KBiS2 (R-3m): calculated and measured properties

### Lattice constant c
| source | value | notes |
|---|---|---|
| DFT-PBEsol | 22.01 Å | calculated |
| DFT (r2SCAN) | 22.19 Å | calculated |
| DFT-PBE | 22.35 Å | calculated |
| measured | 22.095 Å | 293 K, synchrotron powder diffraction |

### Volume
| source | value | notes |
|---|---|---|
| PBE+D4 | 26.9 Å³/atom | calculated |
| optB88-vdW | 27.86 Å³/atom | calculated |
| DFT (r2SCAN) | 27.28 Å³/atom | calculated |
| DFT-PBEsol | 26.59 Å³/atom | calculated |
| DFT-PBE | 27.88 Å³/atom | calculated |
| PET-MAD-S 1.6+D3(BJ) (machine-learned potential) | 26.81 Å³/atom | calculated |
| DFT (LDA) | 25.73 Å³/atom | calculated |
| hybrid DFT (HSE06) | 27.17 Å³/atom | calculated |
| PET-OMat-S (machine-learned potential) | 27.84 Å³/atom | calculated |
| SevenNet-l3i5+D3(BJ) (machine-learned potential) | 26.64 Å³/atom | calculated |
| PET-OMAD-S (machine-learned potential) | 26.58 Å³/atom | calculated |
| HSE06+D3 | 25.74 Å³/atom | calculated |
| PBEsol+D3(BJ) | 25.88 Å³/atom | calculated |
| PW91 | 27.76 Å³/atom | calculated |
| measured | 27.18 Å³/atom | 293 K, diffraction |

### Lattice constant a
| source | value | notes |
|---|---|---|
| DFT-PBE | 4.157 Å | calculated |
| DFT (r2SCAN) | 4.128 Å | calculated |
| DFT-PBEsol | 4.09 Å | calculated |
| measured | 4.129 Å | 293 K, diffraction |
| measured | 4.12 Å | single crystal, single-crystal X-ray diffraction |

### Band gap
| source | value | notes |
|---|---|---|
| DFT-PBEsol | 1.40 eV | calculated |
| r2SCAN+D4 | 1.81 eV | calculated |
| GW (G₀W₀@r2SCAN) | 2.35 eV | calculated |
| DFT (r2SCAN) | 1.78 eV | calculated |
| SCAN | 1.58 eV | calculated |
| G0W0 with spin-orbit coupling | 1.77 eV | calculated |
| GW (G₀W₀@PBE) | 2.13 eV | calculated |
| HSE06+D3 | 2.17 eV | calculated |
| revPBE | 1.47 eV | calculated |
| DFT (LDA) | 1.36 eV | calculated |
| DD-RSH-CAM with spin-orbit coupling | 1.83 eV | calculated |
| hybrid DFT (HSE06) | 2.13 eV | calculated |
| PBE0 | 2.85 eV | calculated |
| mBJ | 2.27 eV | calculated |
| measured | 1.55 eV | optical gap, at room temperature, by diffuse reflectance, on a powder |